First-principles data

Formula	Symmetry	Case	Method	Remark	Highest-frequency Γ mode without LO–TO splitting [cm^-1]	lab value
zinc-blende beryllium telluride	-	[110]–[001] shear strain: +2.25%	DFT (r2SCAN)	without LO-TO splitting	464	BeTe (F-43m): highest zone-centre phonon = 461 cm⁻¹ (film, Raman scattering)
InAl7N5AsP2	No. 6	-	DFT (PBEsol)	without LO-TO splitting	713	-
tetracobalt nitride	No. 221	+0.8% equibiaxial strain in (001)	DFT (r2SCAN)	without LO-TO splitting	689	-
Ba2LaRuO6	R-3	+0.75% biaxial strain in the (0001) plane	hybrid DFT (HSE06)	not the ground state; without LO-TO splitting	751	-
CsNaHgSe2	I-4m2	on the lattice of CsNaHgTe2	DFT (r2SCAN)	without LO-TO splitting	201	-
NbB2	R-3m	-	DFT (r2SCAN)	without LO-TO splitting	669	-
ordered Sn0.25Si0.75	No. 59	-0.75% equibiaxial strain in (010)	PET-OMat-S (machine-learned potential)	without LO-TO splitting	488	-
NaClF6	No. 148	-	PET-MAD-S 1.6 (machine-learned potential)	without LO-TO splitting	573	-
Mo4RuAlN2	No. 187	-	DFT (PBEsol)	without LO-TO splitting	637	-
RaAu2Cl6	No. 71	-	DFT (PBEsol)	without LO-TO splitting	340	-
CdMn2ZrO6	No. 146	-	DFT (PBEsol)	without LO-TO splitting	596	-
CoNi2Ga	No. 123	-	HISS	doubtful: the cell isn't fully relaxed; without LO-TO splitting	298	-
Zr2As	No. 139	-	hybrid DFT (HSE06)	without LO-TO splitting	297	-
SnZrSiGeO7	No. 1	-	HSE03	without LO-TO splitting	962	-
BaAu	No. 166	-	BEEF-vdW	without LO-TO splitting	97	-
TeAsBr	No. 156	constrained to the TeAsCl lattice	BEEF-vdW	without LO-TO splitting	228	-
CsPbCO3F	P-6m2	+1.5% biaxial strain in the (0001) plane	DFT (PBEsol)	without LO-TO splitting	1403	unstrained CsPbCO3F (P-6m2): highest zone-centre phonon = 1407 cm⁻¹ (vibrational spectroscopy)
CsNbO3	R3m	-	DFT (r2SCAN)	without LO-TO splitting	682	-
Zr6Al2GaC3	C2/m	-	PET-OMAD-S (machine-learned potential)	without LO-TO splitting	599	-
BiSbAlS4Br	No. 8	-1.6% equibiaxial strain in (001)	rVV10	without LO-TO splitting	328	-
La2CdCu	No. 123	-	DFT (PBEsol)	without LO-TO splitting	112	-
Cs2SCl4Br2	I4/mmm	-	PET-OMat-S+D3(BJ) (machine-learned potential)	without LO-TO splitting	326	-
Al4PAsSb2	No. 160	[1-100]–[11-20] shear strain: +2.4%	PET-MAD-S 1.6 (machine-learned potential)	without LO-TO splitting	422	-
Mo2Co3Pt	No. 187	-	hybrid DFT (HSE06)	doubtful; without LO-TO splitting	438	-
Cd3Zn2Se2Te3	Imm2	+1% biaxial strain in the (010) plane	PET-OMat-S (machine-learned potential)	without LO-TO splitting	186	-
τ-manganese aluminum	No. 123	-2.4% equibiaxial strain in (110)	SevenNet-l3i5 (machine-learned potential)	without LO-TO splitting	326	-
Rb2NaTa3O9	No. 164	-	MACE-MPA-0 (machine-learned potential)	without LO-TO splitting	869	-
Co4Al3GaGe4	No. 107	-	DFT (PBEsol)	without LO-TO splitting	363	-
Sn2Ge4SiC	No. 42	uniaxial strain ∥ [001]: +0.8%	SevenNet-0 (machine-learned potential)	doubtful: it relaxed to a cell whose proportions differ from the given one's by over 8%; without LO-TO splitting	529	-
AuBSe2	I-42d	-	MACE-MPA-0 (machine-learned potential)	without LO-TO splitting	453	-
ordered In0.2Al0.8N	No. 166	+0.8% equibiaxial strain in (0001)	DFT (PBEsol)	without LO-TO splitting	772	-
Ca6Mg2N	No. 225	-	DFT (PBEsol)	without LO-TO splitting	322	-